{"formula": "Ca₃Ag₃P₂Sb", "sg": "P-6", "xc": "PET-OMat-S (machine-learned potential)", "shear modulus (Hill average) [GPa]": 32.74, "Young's modulus (Hill average) [GPa]": 82.67, "elastic constant C11 [GPa]": 100.8, "elastic constant C12 [GPa]": 38.94, "elastic constant C13 [GPa]": 35.80, "elastic constant C33 [GPa]": 100.1}
{"formula": "NbWS₄", "sg": "Cm", "xc": "PBE+D3(BJ)", "lattice constant a [Å]": 11.92, "lattice constant b [Å]": 3.230, "lattice constant c [Å]": 5.611, "density [g/cm³]": 6.308, "mean distance to the nearest neighbour [Å]": 2.417, "β of the conventional cell [°]": 99.19}
{"formula": "TaNbCN", "sg": "P3m1", "xc": "DFT (PBEsol)", "lattice constant a [Å]": 3.010, "lattice constant c [Å]": 5.447, "density [g/cm³]": 11.65, "mean distance to the nearest neighbour [Å]": 2.198, "shortest distance from Nb to its first shell of neighbours [Å]": 2.192, "longest distance from Nb to its first shell of neighbours [Å]": 2.229}
{"formula": "PtPdGe₂", "sg": "Pmn2₁", "xc": "PET-OMat-S (machine-learned potential)", "volume [Å³/atom]": 16.8}
{"formula": "ordered Hf₀.₅Ti₀.₅SiO₄", "sg": "Pmmm", "xc": "DFT (r2SCAN)", "longest distance from Ti to its first shell of neighbours [Å]": 2.017}
{"formula": "BeBi₂TiO₆", "sg": "P4mm", "xc": "PBE+D3(BJ)", "remark": "doubtful", "electron effective mass [m_e]": 0.31}
{"formula": "ilmenite-type zinc tin trioxide", "xc": "DFT (PBE)", "volume [Å³/atom]": 12.0}
{"formula": "CaZn₂Sb₂", "sg": "P-3m1", "xc": "PET-OMAD-S (machine-learned potential)", "volume [Å³/atom]": 24.7, "experiment": "volume = 25.50 Å³/atom (diffraction)"}
{"formula": "ordered Ga₀.₇₅Al₀.₂₅As", "sg": "Pmm2", "xc": "DFT (LDA)", "volume [Å³/atom]": 22.4}
{"formula": "WReS₄", "sg": "P-6m2", "xc": "rev-vdW-DF2", "density of states within about 0.2 eV of the Fermi level [states/eV per atom]": 0.626}
{"formula": "α-quartz silicon(IV) oxide", "sg": "P3₁21", "case": "ε_biax = +1% in the (0001) plane", "xc": "DFT (PBE)", "calculated band gap [eV]": 5.62, "experiment": "unstrained SiO2 (quartz, P3121): band gap = 9.0 eV (approximate)"}
{"formula": "cubic barium metastannate", "case": "+1% strain along [111], no Poisson relaxation", "xc": "DFT (PBE)", "calculated band gap [eV]": 0.76, "experiment": "unstrained BaSnO3 (cubic perovskite, Pm-3m): band gap = 2.99 eV (single crystal, 300 K, optical absorption)"}
{"formula": "ordered GeS₀.₅Se₀.₅", "sg": "Pmn2₁", "case": "-1.5% strain along [100], no Poisson relaxation", "xc": "GW (G0W0@PBE)", "calculated band gap [eV]": 0.88, "experiment": "unstrained GeS0.5Se0.5 (alloy, Pnma): band gap = 1.38 eV (polarised absorption and photoreflectance)"}
{"formula": "TaV₂WO₈", "sg": "Cmm2", "xc": "RPBE", "remark": "not the ground state; doubtful: it includes the strain energy of another functional's geometry", "formation energy [eV/atom]": -2.33}
{"formula": "scandium(III) nitride (ScN)", "sg": "Fm-3m", "case": "at 9 GPa", "xc": "AM05", "remark": "without LO-TO splitting", "highest zone-center phonon [cm-1]": 343, "experiment": "ScN (Fm-3m): highest zone-centre phonon = 340.7 cm⁻¹ (film, spectroscopic ellipsometry)"}
{"formula": "HfWC₂", "sg": "P4/mmm", "xc": "MACE-MPA-0 (machine-learned potential)", "volume [Å³/atom]": 11.3}